Q: What does PBE give for SrPbTi2O6 (space group P4mm)?
A: The atomic volume is 12.9 A^3/atom.

Experimentally, Ni2MgSn (Fm-3m) has a = 6.109 Å (Cu2AlMn type (L21)).
Task: estimate the PBEsol result for Heusler Ni2MgSn.
Answer: calculated density 7.656 g/cc, average nearest-neighbour interatomic distance 2.637 Å, a-axis length 6.090 Å and mean Mg-site bond distance (CN = 8) 2.637 Å

Q: What does PBE give for δ-TiH2 (space group Fm-3m) (at 9 GPa) (remark: without LO-TO splitting)?
A: The ω_max(Γ) is 1361 cm⁻¹.

Task: estimate the PBEsol result for Ba2PbTiO6 (space group Pmm2) (remark: doubtful).
Answer: harmonic average of the effective mass of holes over crystal directions 2.174 m_e

Q: What does r2SCAN give for SnSi11 (space group C222) (at a pressure of 6 GPa)?
A: The a-axis length is 2.649 Å, the cell length b is 6.773 Å, the cell length c is 20.68 Å, the calculated density is 3.828 g/cc, the average nearest-neighbour interatomic distance is 2.459 Å and the shortest Sn–neighbor distance in the first coordination shell is 2.649 Å.

Q: What does LDA give for CoNiGe2 (space group Pmn21)?
A: The average DOS within approximately ±0.2 eV of the Fermi level is 0.367 states/eV per atom.

Task: estimate the PBEsol result for ordered Hf0.2Zr0.8O2 (space group R-3m).
Answer: lowest zone-center optical phonon frequency (negative if imaginary) 78.48 cm⁻¹

Measurements on SnO2 (P42/mnm) find a volume of 11.92 Å³/atom (diffraction).
Task: estimate the LDA result for cassiterite (SnO2).
Answer: atomic volume 12.1 A^3/atom

Task: estimate the LDA result for CoNiGeSi (space group Pmn21) (biaxially strained by -3.6% in the (001) plane, cell otherwise fixed).
Answer: calculated energy gap 0.00 eV

Q: What does LDA give for Zr2Ti4NbN7 (space group R-3m) (at a pressure of 3 GPa)?
A: The atomic volume is 9.9 A^3/atom.

Task: estimate the PBEsol result for PdNi (space group C2/m) (remark: doubtful: it includes the strain energy of another functional's geometry).
Answer: formation energy 0.06 eV/atom

Task: estimate the GFN1-xTB (tight binding) result for WMo2ReS8 (space group Pmm2) (-1.5% [001] uniaxial strain) (remark: doubtful: it relaxed to a cell whose proportions differ from the given one's by over 8%).
Answer: average DOS within approximately ±0.4 eV of the Fermi level 0.209 states/eV per atom, E_strain 1.501 meV/atom and σ_uniaxial (tensile > 0) -1.772 GPa

Task: estimate the r2SCAN result for Ta2MoVC4 (space group C2/m) (+1% biaxial strain in the (001) plane).
Answer: average DOS within approximately ±0.2 eV of the Fermi level 0.378 states/eV per atom, E_strain 4.307 meV/atom and mean in-plane stress (negative in compression) 6.484 GPa

In experiments on unstrained GaAs (F-43m), the highest zone-centre phonon is 269 cm⁻¹ (far-infrared ellipsometry).
Task: estimate the PET-OMAD-S (machine-learned potential) result for zinc-blende GaAs (space group F-43m) (-3% [111] uniaxial strain) (remark: without LO-TO splitting).
Answer: ω_max(Γ) 268 cm⁻¹

Task: estimate the PBE result for NaVO2 (space group R-3m) (biaxially strained by +3% in the (001) plane, cell otherwise fixed) (remark: not the ground state).
Answer: net magnetic moment μ 0.50 Bohr magnetons per atom

Task: estimate the PBEsol result for Pb2BiNbO6 (space group P4/mmm).
Answer: calculated density 9.005 g/cc, average nearest-neighbour interatomic distance 2.224 Å, a-axis length 4.218 Å, cell length c 8.418 Å and mean Nb-site bond distance (CN = 2) 1.916 Å

Task: estimate the SevenNet-l3i5 (machine-learned potential) result for Fe3Ni3AlSb (space group Amm2) ((001) biaxial strain, ε = -0.75%).
Answer: E_strain 0.867 meV/atom and mean in-plane stress (negative in compression) -1.485 GPa

Task: estimate the PBEsol result for Sr2ScTaO6 (space group C2/c) ((001) biaxial strain, ε = +0.5%).
Answer: lowest zone-center optical phonon frequency (negative if imaginary) -59.12 cm⁻¹

Task: estimate the AM05 result for ZrTi3CrN5 (space group I4mm).
Answer: average DOS within approximately ±0.2 eV of the Fermi level 0.387 states/eV per atom, degree of spin polarisation around EF -10.41 % and highest spin magnetic moment among all atomic sites 2.432 μ_B

Q: What does PET-MAD-S 1.6 (machine-learned potential) give for Cr2Tl (space group I4/mmm) ((001) biaxial strain, ε = +1.5%)?
A: The atomic volume is 15.4 A^3/atom.

Task: estimate the PBEsol result for Mg4MnO5 (space group I4/mmm).
Answer: a-axis length 2.995 Å, cell length c 21.40 Å, calculated density 4.018 g/cc, average nearest-neighbour interatomic distance 2.103 Å, shortest Mn–neighbor distance in the first coordination shell 2.117 Å and maximum first-shell bond length around manganese 2.212 Å

Task: estimate the PBE result for ordered Zn0.25Cd0.75O (space group P-43m) ((111) biaxial strain, ε = -0.5%).
Answer: E_strain 0.466 meV/atom and mean in-plane stress (negative in compression) -0.720 GPa

Task: estimate the MS2 result for IrCoNiSi6 (space group Imm2).
Answer: average DOS within approximately ±0.2 eV of the Fermi level 0.240 states/eV per atom

Q: What does LDA give for B3 AlP (+3.6% [110] uniaxial strain)?
A: The harmonic average of the effective mass of holes over crystal directions is 0.341 m_e, the E_strain is 9.596 meV/atom and the σ_uniaxial (tensile > 0) is 4.240 GPa.